Calculated properties

| Compound | Symmetry | System | Theory | Remark | Result | experiment |
|---|---|---|---|---|---|---|
| FeAu | P4/nmm, No. 129 | - | r2SCAN | - | net moment 1.50 μB/atom | - |
| (010)-oriented Li2Nd2Ge3 surface | Cmcm, No. 63 | - | r2SCAN | - | surface energy 1.09 J/m2 | - |
| CsTi2As2O | Amm2, No. 38 | - | r2SCAN | - | energy of formation -1.50 eV/atom | - |
| (100)-oriented Co4Sc3Cr2V3O16 surface | P2_1, No. 4 | slab: large | the study of adsorption in HSE06 (starting from r²SCAN's structures) | - | adsorption energy of CO by HSE06 -1.29 eV | - |
| WBSe3 | P-3m1 | - | rev-vdW-DF2 | - | volume 19.1 Å³/atom | - |
| Cs2SnO3 | Cmcm | - | HSE06 | - | computed least direct gap 4.19 eV; computed band gap with spin-orbit coupling 4.18 eV | - |
| (001)-oriented LiAgCu2I4 surface | I-42m, No. 121 | - | r2SCAN | - | surface energy 0.16 J/m2 | - |
| CaHf2GeO7 | Cmcm | Cl on O's site | r²SCAN, against HSE06's band edges | - | defect's donor level, below the conduction-band bottom 1.24 eV; defect's acceptor level, above the valence-band top 4.89 eV; defect's deepest level, from the nearer band edge 1.24 eV | - |
| MgZnAl2GeTe3 | Pc, No. 7 | - | a search for surface states (r²SCAN) | - | computed semilocal surface band gap 1.23 eV | - |
| Ca4Y2InO4 | I4/mmm, No. 139 | - | r2SCAN | - | largest atomic moment 0.25 μB; magnetisation 0.00 T; size of the spin polarisation at Fermi level 0.00 %; lead of parallel spins over the best other order -38 meV per magnetic atom | - |
| Sc2Zr3H4S2 | I4/mmm | - | HSE06 | - | computed band gap 0.00 eV | - |
| strontium nitride chloride (Sr2NCl) | R-3m, No. 166 | - | r2SCAN | - | bulk modulus 53 GPa | - |
| (015)-oriented Ti4(CN2)N4 surface | Immm, No. 71 | - | r2SCAN | - | surface energy 1.02 J/m2 | - |
| B2AsP | Pna21 | interstitial H | r²SCAN, against HSE06's band edges | - | defect's donor level, below the conduction-band bottom 1.25 eV; defect's acceptor level, above the valence-band top 0.62 eV; defect's deepest level, from the nearer band edge 0.62 eV; formation energy of interstitial H⁺ at the valence-band top 2.58 eV | - |
| CsScPt3 | P-3m1, No. 164 | - | r²SCAN+rVV10 | - | volume 35.8 Å³/atom | - |
| thortveitite-type indium germanate | C2/m, No. 12 | - | HSE06 | - | computed band gap 3.82 eV | band gap 4.43 eV |
| RaBe2As2 | P-3m1, No. 164 | - | r2SCAN | - | density 6.05 g/cm³; energy above competing phases 152 meV/atom; cohesive energy 3.52 eV/atom | - |
| La6ThUO8Te5 | I4mm, No. 107 | - | r2SCAN | the magnetic order is undecided | largest atomic moment 1.80 μB; magnetisation 0.05 T; size of the spin polarisation at Fermi level 25 % | - |
| BaLaAgTe3 | Cmcm, No. 63 | - | r²SCAN+rVV10 | - | volume 34.1 Å³/atom | - |
| BeGeN2 | Pmc2_1, No. 26 | - | HSE06 | - | computed least direct gap 4.81 eV; computed band gap with spin-orbit coupling 4.81 eV | band gap 4.9 eV (powder, diffuse reflectance) |
| In4S3Cl3 | P-31m, No. 162 | - | an optimally tuned hybrid (PBE-based, with a spin-orbit correction) | - | computed excess of the least direct gap over the band gap, by the optimally tuned hybrid 0.00 eV | - |
| GdFe15InSi15O48 | P1, No. 1 | - | r²SCAN+U | - | shear modulus 43 GPa; Young's modulus 109 GPa | - |
| Fe2TcIn | I4/mmm, No. 139 | - | r2SCAN | - | density 8.97 g/cm³; energy above competing phases 65 meV/atom; cohesive energy 4.47 eV/atom; states at Fermi level 0.57 per eV per atom | - |
| ordered In0.2Al0.8As | P2_1, No. 4 | - | r2SCAN | - | energy of formation -0.57 eV/atom | - |